Calculations on ordered Ge₀.₇₅Si₀.₂₅O₂ (Cmmm, no. 65) (under biaxial strain of +3% in the (001) plane) with rigid-ion Morse (force field) yield a volume of 10 Å³/atom. With LDA+U, we obtain for cubic barium titanate (Pm-3m, no. 221) a volume of 13 Å³/atom. As measured, it has a volume of 12.86 Å³/atom (diffraction). Calculations on TaNbO₅ (P1, no. 1) (P1-type order, 67% pairs of dissimilar atoms) with MACE-MPA-0 (machine-learned potential) yield a volume of 14 Å³/atom. With PET-MAD-S 1.6+D3(BJ) (machine-learned potential), we obtain for magnesium sulfide (P6₃mc, no. 186) (under biaxial strain of -2.25% in the (11-20) plane) a volume of 22 Å³/atom. As measured, unstrained MgS (Fm-3m) has a volume of 17.61 Å³/atom (diffraction). With GGA-PBE, we obtain for K₆ZnTe₄ (P6₃mc, no. 186) (under biaxial strain of +1% in the (0001) plane) a volume of 41 Å³/atom. With rigid-ion Morse (force field), we obtain for SnGeSi2O8 (Pm) a volume of 9 Å³/atom. With PET-MAD-S 1.6+D3(BJ) (machine-learned potential), we obtain for Be4I5Br3 (P1) (-1% biaxial strain in the (001) plane) a volume of 31 Å³/atom. Calculations on TiCrC₂ (R-3m, no. 166) with PET-OMat-S (machine-learned potential) yield a volume of 9 Å³/atom. Calculations on Cu₆AlPb (Pmm2, no. 25) with optB88-vdW yield a volume of 14 Å³/atom. With CHGNet 0.3.0 (machine-learned potential), we obtain for K₂SeOF₄ (Cmcm, no. 63) a volume of 17 Å³/atom. Calculations on Co₇NiSi₈ (R3, no. 146) with rSCAN yield a volume of 11 Å³/atom. With SevenNet-0+D3(BJ) (machine-learned potential), we obtain for trigonal magnesium antimonide (under biaxial strain of -2% in the (10-10) plane) a volume of 25 Å³/atom. Experimentally, unstrained Mg3Sb2 (P-3m1) has a volume of 26.18 Å³/atom (diffraction). Calculations on NbAl₁₂ (Im-3, no. 204) with GGA-PBEsol yield a volume of 17 Å³/atom. With rigid-ion Morse (force field), we obtain for MgAl2O4 (R3m) (-1% biaxial strain in the (0001) plane) a volume of 9 Å³/atom. When unstrained MgAl2O4 (Fd-3m) is measured, the volume is 9.87 Å³/atom (diffraction). With GGA-PBE, we obtain for Ga₇P₄As₃ (R3m, no. 160) a volume of 22 Å³/atom. Calculations on 3C-gallium phosphide with GFN1-xTB (tight binding) yield a volume of 23 Å³/atom. Experimentally, GaP (F-43m) has a volume of 20.24 Å³/atom (diffraction). With RPBE+D4, we obtain for luzonite Ga3AlAs4 (P-43m) (+2.4% biaxial strain in the (001) plane) a volume of 23 Å³/atom. Calculations on zirconium silicate (P-3m1, no. 164) with rigid-ion Morse (force field) yield a volume of 24 Å³/atom. Experiment gives ZrSiO4 (I41/amd) a volume of 10.99 Å³/atom (diffraction). With GFN1-xTB (tight binding), we obtain for In6As3SbP2 (P31m) (-3% uniaxial strain along [0001]) a volume of 28 Å³/atom. With MACE-MPA-0 (machine-learned potential), we obtain for CaAl2HfO6 (R32) a volume of 10 Å³/atom. Calculations on AlBNAs (R3m, no. 160) (under biaxial strain of -0.75% in the (0001) plane) with GGA-PBEsol yield a volume of 12 Å³/atom. Calculations on ordered Hf₀.₂₅Zr₀.₇₅Se₂ (P-4m2, no. 115) (under an applied pressure of 0.5 GPa) with GFN1-xTB (tight binding) yield a volume of 24 Å³/atom. Calculations on CoCu (Cmmm, no. 65) with PET-OMat-S (machine-learned potential) yield a volume of 11 Å³/atom. Calculations on AgCuCl2 (R3m) with GGA-PBE yield a volume of 23 Å³/atom. Calculations on Mg5Se2Te3 (I-4m2) with DFT-LDA yield a volume of 30 Å³/atom. Calculations on SbB₂N₃ (R-3c, no. 167) with rev-vdW-DF2 yield a volume of 11 Å³/atom. With PET-OMat-S (machine-learned potential), we obtain for CoAuCu (P3m1, no. 156) (under an applied pressure of 5 GPa) a volume of 13 Å³/atom. Calculations on spinel zirconium(IV) nitride with GGA-PBE yield a volume of 14 Å³/atom. In the lab, Zr3N4 (I-43d) shows a volume of 10.94 Å³/atom (diffraction). Calculations on Ag₂Sb (P4/nmm, no. 129) with GGA-PBEsol yield a volume of 20 Å³/atom. With DFT-LDA, we obtain for MoZrSe₄ (P-6m2, no. 187) (under biaxial strain of +2% in the (0001) plane) a volume of 22 Å³/atom. With DFT-LDA, we obtain for VW₂MoSi₈ (P4/mmm, no. 123) a volume of 13 Å³/atom. With MACE-MPA-0 (machine-learned potential), we obtain for Sn2InN (P63/mmc) a volume of 22 Å³/atom.